First-principles data

Calculations on Mg5Zn2O7 (R-3m) with DFT (PBEsol) yield a bulk elastic modulus of 168 GPa.
With DFT (PBE), we obtain for white tin (Sn) (uniaxial strain ∥ [110]: -2.4%) an average volume per atom of 28.1 Å3/atom. When unstrained Sn (I41/amd) is measured, the volume is 27.05 Å³/atom (diffraction).
With r2SCAN meta-GGA, we obtain for Li$_{2}$PdO$_{2}$ (C2/c) (remark: doubtful: it includes the strain energy of another functional's geometry) an E − E(Immm ordering) of 340.1 meV/atom.
Calculations on SnSSe (Cm) (biaxially strained by +1.6% in the (001) plane, cell otherwise fixed) with PBE+D3(BJ) yield an avg. NN distance r$_{NN}$ of 2.655 angstrom, a shortest S–neighbor distance in the first coordination shell of 2.612 angstrom and a longest center-to-vertex distance in the S coordination polyhedron of 2.639 angstrom.
Calculations on Al3NPSb (Cm) (+1% uniaxial strain along [100]) with r2SCAN meta-GGA yield a longest center-to-vertex distance in the P coordination polyhedron of 2.419 angstrom and a mean lateral strain ε$_{lat}$ of -0.301 %.
With revPBE, we obtain for HfNb$_{3}$N$_{4}$ (C2/m) an electronic density of states near the Fermi level (within about 0.4 eV) of 0.307 states/eV per atom.
With PET-OMat-S (machine-learned potential), we obtain for 2H-Si$_{0.5}$Ge$_{0.5}$ (biaxially strained by +3% in the (0001) plane, cell otherwise fixed) (remark: without LO-TO splitting) an ω$_{max}$(Γ) of 377 cm^-1. As measured, Si0.5Ge0.5 (diamond-type random alloy, Fd-3m) has a highest zone-centre phonon of 490 cm⁻¹ (film, 300 K, Raman scattering).
With DFT-LDA, we obtain for alpha-Ti$_{3}$AlC$_{2}$ (remark: doubtful: it includes the strain energy of another functional's geometry) a ΔH$_{f}$ of -0.84 eV/atom.
Calculations on AlBiO$_{3}$ (R$\bar{3}$) (-1.2% biaxial strain parallel to (0001)) with r²SCAN+D4 (remark: without LO-TO splitting) yield an ω$_{max}$(Γ) of 760 cm^-1.
With SCAN, we obtain for ordered Ga$_{0.5}$Al$_{0.5}$N (P4/mmm) a theoretical E$_{gap}$ of 1.62 eV.
Calculations on WMo (Imma) (+1.2% uniaxial strain along [010]) with DFT (PBEsol) yield an average volume per atom of 15.6 Å3/atom.
With DFT (PBE), we obtain for Sr$_{2}$Hg$_{4}$CdSn (R$\bar{3}$m) a second-order elastic constant C$_{33}$ of 55.90 GPa and a second-order elastic constant C$_{44}$ of 6.05 GPa.
With DFT (PBEsol), we obtain for CuO (P4$_{2}$/mmc) an electronic density of states near the Fermi level (within about 0.2 eV) of 0.546 states/eV per atom, a mean Fermi velocity ⟨v$_{F}$⟩ of 3.062 10⁵ m/s, a polycrystalline shear modulus in the Voigt-Reuss-Hill approximation of 23.17 GPa, a VRH-averaged elastic modulus E of 66.38 GPa, a second-order elastic constant C$_{11}$ of 220.8 GPa and a second-order elastic constant C$_{12}$ of 87.06 GPa. Experiment gives CuO (C2/c) a shear modulus of 47 GPa (polycrystal, measured elastic data extrapolated to full density) and a Young's modulus of 125 GPa (polycrystal, measured elastic data extrapolated to full density).
With r2SCAN meta-GGA, we obtain for Mg2InGa3O8 (R-3m) (+1.6% biaxial strain in the (0001) plane, other dimensions held) an effective mass of electrons of 0.29 m0.
Calculations on Ga$_{2}$AlN$_{3}$ (P3m1) with MACE-MPA-0 (machine-learned potential) yield an average volume per atom of 11.3 Å3/atom.
With DFT (PBEsol), we obtain for LiTiPt$_{2}$ (Fm$\bar{3}$m) an a-axis length of 6.079 angstrom, a density of 13.15 g/cm3 and an avg. NN distance r$_{NN}$ of 2.632 angstrom.
With MS2, we obtain for ZrGeO$_{4}$ (Pmn2$_{1}$) (biaxially strained by +3% in the (100) plane, cell otherwise fixed) a theoretical E$_{gap}$ of 1.75 eV.
Calculations on ordered AlP$_{0.5}$As$_{0.5}$ (P3m1) with GW (G₀W₀@PBE) yield a theoretical E$_{gap}$ of 2.36 eV.
Calculations on ordered Sn$_{0.25}$Si$_{0.75}$O$_{2}$ (R3m) with SevenNet-0 (machine-learned potential) (remark: without LO-TO splitting) yield an ω$_{max}$(Γ) of 1184 cm^-1.
Calculations on HfWO$_{5}$ (I4mm) with HSE06@PBE yield a theoretical E$_{gap}$ of 3.30 eV.
With PBE+D4, we obtain for GaBP2 (R3m) (+1% biaxial strain in the (0001) plane) an average volume per atom of 15.9 Å3/atom.
Calculations on MgSiBi$_{2}$ (P3m1) with r²SCAN+rVV10 yield an electronic density of states near the Fermi level (within about 0.2 eV) of 0.404 states/eV per atom and a mean Fermi velocity ⟨v$_{F}$⟩ of 3.454 10⁵ m/s.
Calculations on ordered CdS$_{0.25}$Se$_{0.25}$Te$_{0.5}$ (Pm) with r²SCAN+rVV10 yield a theoretical E$_{gap}$ of 0.00 eV.
With PBE+D3(BJ), we obtain for SnSeTe (P3m1) (uniaxial strain ∥ [1$\bar{1}$00]: -1.5%) a mean lateral strain ε$_{lat}$ of 0.565 %.